Simulation summary

Formula & Space group & Case & Functional & Result & measured \\
\hline
Cu2GeSe3 & Cc & (010) surface, 11.9 Å film & r2SCAN+rVV10 & theoretical band gap 0.3 eV & bulk Cu2GeSe3 (Cc): band gap = 0.81 eV (300 K, optical absorption edge) \\
rock-salt BaS & Fm-3m & (110) surface, 6.8 Å film & PBE0@PBE & theoretical smallest direct gap 2.898 eV & bulk BaS (NaCl structure, Fm-3m): smallest direct gap = 3.94 eV (2 K, at X) \\
Al5ScN6 & R3 & - & DFT (PBE) & theoretical widest gap near the Fermi level 3.882 eV; theoretical gap between filled and empty levels 3.882 eV & - \\
MoReS3Se & Pm & sheet, 1 layer & PBE+D3(BJ) & cleavage energy 0.6 J/m2 & - \\